First-principles data

Compound  Symmetry  Case  Method  Remark  Result  lab value
tetragonal FeCo2Ni  I-4m2  under biaxial strain of +0.8% in the (001) plane  SevenNet-0 (machine-learned potential)  -  energy relative to the unstrained cell 0.543 meV/atom; mean in-plane stress, positive in tension 1.024 GPa  -
cubic CsNa2Bi  Fm-3m  -  LDA  -  lowest optical phonon at the zone centre (negative if imaginary) 56.18 cm⁻¹  -
CsScH2P2O8  P21/c  -  MACE-MPA-0 (machine-learned potential)  -  volume 13.6 Å³ per atom  volume = 12.88 Å³/atom (295 K, diffraction)
trigonal InGaB2N4  P3m1  -  HSE03  -  computed smallest direct gap 1.700 eV; median energy of the optical transitions 9.090 eV  -
FeCoPI  -  2D sheet, ε_biax = +2% in plane  GGA-PBEsol  doubtful  energy relative to the unstrained cell 7.444 meV/atom; mean in-plane stress, positive in tension 1.798 N/m  -
zinc aluminate spinel  Fd-3m  strained +3% in shear between [001] and [110]  r²SCAN  -  hole mass (harmonic mean over directions) 0.942 m_e; energy relative to the unstrained cell 3.996 meV/atom; shear stress 4.507 GPa  -
MoCoPd2  P4/mmm  -  GGA-PBEsol  -  density of states within about 0.2 eV of the Fermi level 1.299 states/eV per atom; mean Fermi velocity 2.372 10⁵ m/s; spin polarisation near the Fermi level 32.05 %; largest spin moment on one atom 0.512 μB  -
Ca2PbCl6  P-31c  -  LDA  -  hole mass (harmonic mean over directions) 5.403 m_e  -
rhombohedral Sc2FeVO6  R3  under biaxial strain of -0.8% in the (0001) plane  r²SCAN  -  lattice constant a 5.154 Å  -
monoclinic Ca4SnGeTe6  C2/m  -  r²SCAN  doubtful  electron effective mass 0.13 electron masses  -
monoclinic Y2Au6Al  C2/m  -  r²SCAN  -  volume 20.1 Å³ per atom  -
tetragonal Hf2CrZn  P4/mmm  -  MACE-MPA-0 (machine-learned potential)  -  lowest optical phonon at the zone centre (negative if imaginary) 68.98 cm⁻¹  -